Computed values

As$_4$MgSn$_2$Zn (space group Aem2, No. 39) / PBEsol / atomic volume: 26 Å³ per atom
O$_3$RuSr (space group Imma, No. 74), -2% biaxial strain in the (010) plane / PET-OMat-S (machine-learned potential) / atomic volume: 12 Å³ per atom; vs lab value: unstrained O3RuSr (Pnma): volume 12.08 Å³/atom (diffraction)
Al$_4$RhRu$_3$ (space group Cmmm, No. 65) / PET-OMat-S (machine-learned potential) / atomic volume: 14 Å³ per atom
FeNi$_6$Pd (space group P$\bar{6}$m2, No. 187) / r2SCAN / atomic volume: 11 Å³ per atom
V12GeAs3 (space group Fm-3) / PBEsol / atomic volume: 13 Å³ per atom
CdPbSe$_3$Sn (space group I4mm, No. 107) / BEEF-vdW / atomic volume: 28 Å³ per atom
Mn5Co (space group Cmmm) / MEAM (force field) / atomic volume: 12 Å³ per atom
AgGa$_5$In (space group P4/mmm, No. 123), +1.2% biaxial strain in the (110) plane / PET-OMat-S (machine-learned potential) (remark: doubtful: it relaxed to a cell whose proportions differ from the given one's by over 8%) / atomic volume: 21 Å³ per atom
Rh5Co (space group P-3m1), +0.5% biaxial strain in the (0001) plane / rVV10 / atomic volume: 14 Å³ per atom
C$_{10}$H$_8$Cl$_2$CuI$_2$N$_2$ (space group P$\bar{1}$, No. 2) / rVV10 / atomic volume: 13 Å³ per atom; vs lab value: volume 13.66 Å³/atom (120 K, diffraction)
CrN$_3$Ti$_2$ (space group I4/mmm, No. 139), -0.75% biaxial strain in the (001) plane / PBEsol / atomic volume: 9 Å³ per atom
Mo$_3$N$_6$V$_2$Zr (space group P3m1, No. 156) / PET-OMat-S (machine-learned potential) / atomic volume: 10 Å³ per atom